DFT results

PBE predicts that In3P2As (space group P3m1) (remark: doubtful) has a shear modulus (Hill average) of 26.66 GPa, a Young's modulus (Hill average) of 68.36 GPa, an elastic constant C11 of 93.39 GPa, an elastic constant C12 of 39.10 GPa, an elastic constant C13 of 26.35 GPa and an elastic constant C33 of 100.0 GPa. GW (G0W0@PBE) predicts that half-Heusler ZrPdSn (biaxially strained by +1.5% in the (111) plane) has a calculated smallest direct gap of 1.464 eV. r²SCAN predicts that CuFe$_{3}$O$_{2}$F$_{6}$ (space group P2$_{1}$/c, No. 14) has a net moment of 0.00 μB per atom. PET-OMat-S (machine-learned potential) gives the hafnium titanium sulfide HfTiS$_{4}$ (space group I$\bar{4}$m2, No. 119) (remark: without LO-TO splitting) a top optical phonon of 342 cm⁻¹. PET-MAD-S 1.6 (machine-learned potential) gives AuCu3-type YTl3 (space group Pm-3m) a volume of 26.5 Å³ per atom. Experimentally, it has a volume of 25.71 Å³/atom (diffraction). PBE gives a sheet of NiOCl a net moment of 0.22 μB per atom. LDA gives the titanium indium bismuth arsenide TiIn$_{2}$Bi$_{2}$As (space group P$\bar{6}$m2, No. 187) (P = 1 GPa) a density of states within about 0.2 eV of the Fermi level of 0.587 states/eV per atom, a spin polarisation near the Fermi level of 66.29 % and a largest spin moment on one atom of 0.925 μB. PET-OMAD-S (machine-learned potential) gives the tantalum vanadium tungsten carbide TaVWC$_{2}$ (space group R3m, No. 160) a shear modulus (Hill average) of 125.3 GPa, a Young's modulus (Hill average) of 325.6 GPa, an elastic constant C11 of 456.7 GPa, an elastic constant C12 of 151.0 GPa, an elastic constant C13 of 195.3 GPa and an elastic constant C33 of 439.6 GPa. GW (G0W0@PBE) predicts that hafnium(IV) silicate (HfSiO$_{4}$) (space group Cmmm, No. 65) (biaxially strained by -3% in the (001) plane) has a calculated smallest direct gap of 4.014 eV. PBE+D3 predicts that As2O2BrI (space group P4mm) has a volume of 19.6 Å³ per atom. r²SCAN0 predicts that the scandium gallium nitride Sc$_{3}$GaN$_{4}$ (space group Pmmm, No. 47) (cell parameters taken from Sc$_{3}$InN$_{4}$) has a calculated band gap of 2.66 eV. PET-OMat-S (machine-learned potential) gives InAlPSb (space group P3m1, No. 156) a shear modulus (Hill average) of 27.32 GPa, a Young's modulus (Hill average) of 69.72 GPa, an elastic constant C11 of 90.78 GPa, an elastic constant C12 of 36.53 GPa, an elastic constant C13 of 25.25 GPa and an elastic constant C33 of 111.9 GPa.